| crystal | symmetry | case | method | remark | result | measured |
|---|---|---|---|---|---|---|
| monoclinic BiScO4 | P2/c | - | G0W0@r2SCAN | - | calculated Eg (G0W0) 2.70 eV | - |
| NiAs-type titanium monosulfide | - | He in an interstitial position | r²SCAN | - | single-atom helium binding energy in the host -2.94 eV; ΔV on adding one He atom 9.6 Å^3; change in total magnetization of the cell upon insertion of one He atom 0.00 μB | - |
| hexagonal TiMnSn4 | P6_222 | double counting: fixed, kelvin: 600 | r2SCAN+DMFT at 600 K with a fixed double counting | - | percentage of magnetic-ion-derived states at the poorer edge of the DMFT gap Eg, reported as 0 if Eg is zero or set by a wide band 0.00 % | - |
| tetragonal LiBa2ScO4 | P4/mmm | - | HSE06 | - | calculated VBM–CBM gap 3.17 eV | - |
| rhombohedral MoSe7F48(2-1-13) slab | R-3 | - | r2SCAN+rVV10 | - | surface energy 0.12 J m⁻² | - |
| L-antimony(III) oxyfluoride | - | - | r²SCAN | - | V/N 17.9 A^3/atom | volume 16.62 Å³/atom (diffraction) |
| hexagonal ZrCoSn(11-21) slab | P-62m | - | r²SCAN | - | surface energy 1.48 J m⁻² | - |
| orthorhombic Pd6Ag5Sb(112) slab | Pmmm | - | r²SCAN | - | surface energy 1.21 J m⁻² | - |
| hexagonal Y4GaN3 | P6_3/mmc | - | r2SCAN+rVV10 | - | shear modulus 86 GPa; Young's modulus (Y) 210 GPa | - |
| Li2SnN2 | P-3m1 | - | r2SCAN+rVV10 | - | V/N 9.9 A^3/atom | - |
| C15 CaIr2 | - | - | r2SCAN, from the Fermi surface | - | average plasma frequency 3.76 eV | - |
| tetragonal AgHg2AlS4 | I-42m | - | DD-r2SCANH with spin-orbit coupling | - | DD-r²SCANH direct–fundamental gap difference Eg,dir − Eg 0.04 eV | - |
| trigonal ZnMnTeO6 | P312 | - | r2SCAN+U+rVV10 | - | shear modulus 70 GPa; Young's modulus (Y) 184 GPa | - |
| Cu4GeS4 | P21/c | - | HSE06 | - | calculated VBM–CBM gap 1.74 eV | - |
| tetragonal Fe3CoAl4 | I4/mmm | - | r²SCAN | the magnetic order is undecided | net magnetization 0.41 μB per atom | - |
| rhombohedral nickel(II) telluride (NiTe) | R-3m | (0001) facet | r²SCAN | - | E_ads(O) from r2SCAN 2.27 eV; *OOH adsorption energy ΔE from r2SCAN 4.47 eV; r²SCAN adsorption energy difference ΔE_O − ΔE_OOH -2.19 eV | - |
| monoclinic Ba2ZnTeO6 | C2/m | elements: metals | r²SCAN | another defect is cheaper | lowest formation energy of an AB + BA antisite defect pair 3.05 eV | - |
| wolframite-type scandium tantalate | - | - | HSE06 | - | calculated Eg^dir 5.81 eV; calculated SOC-corrected band gap 5.80 eV | - |
| monoclinic Pb2GeTe2Se2(10-1) slab | P2_1/m | - | r2SCAN+rVV10 | - | valence band maximum below the vacuum level 4.87 eV | - |
| tetragonal In2BiSe | I4_1/amd | - | r2SCAN+rVV10 | - | heat of formation -0.30 eV/atom | - |
| monoclinic Ca2CdTeO6 | P2_1/c | - | HSE06 | - | calculated VBM–CBM gap 3.83 eV | band gap 3.9 eV (powder, diffuse reflectance) |
| monoclinic Y2W2O7 | Cm | - | HSE06 | - | calculated VBM–CBM gap 0.83 eV | - |
| hexagonal Cs3Zr2I9 | P6_3/mmc | - | r2SCAN+rVV10 | - | calculated VBM–CBM gap 0.57 eV | - |
| Li2SnSe3 | Cc | - | the study of doping limits (r2SCAN+rVV10, against HSE06's band edges) | - | depth of the n-type pinning level below the bottom of the conduction band -0.02 eV; p-type Fermi-level pinning energy above the valence-band maximum 0.48 eV; higher of the two doping limits, each measured into the gap from its band edge 0.48 eV | - |
| NbBrCl4 | P-1 | - | r2SCAN+rVV10 | - | static dielectric constant for point-charge screening 5.9 | - |
| monoclinic Ni5Ge3 | C2/c | B in an interstitial position | r²SCAN | - | single-atom boron binding energy in the host -1.14 eV; ΔV on adding one B atom 11.0 Å^3; change in total magnetization of the cell upon insertion of one B atom 0.00 μB | - |
| cubic Zr2RuRh | Fm-3m | - | r²SCAN | - | net magnetization 0.00 μB per atom | - |
| tetragonal silver perrhenate (AgReO4) | I4_1/a | - | evGW0 | - | calculated VBM–CBM gap 4.63 eV | - |
| rhombohedral Pd3PtAl3Si(01-12) slab | R3 | - | r²SCAN | - | surface energy 1.58 J m⁻² | - |
| vysotskite (palladium sulfide) | P4_2/m | (110) facet | r2SCAN+rVV10 | - | surface energy 1.21 J m⁻² | - |
| orthorhombic Sc2Si | Pnma | - | r²SCAN | - | calculated VBM–CBM gap 0.00 eV | - |
| Heusler Co2MnSi | Fm-3m | - | r2SCAN, from the Fermi surface | - | average plasma frequency 4.86 eV | - |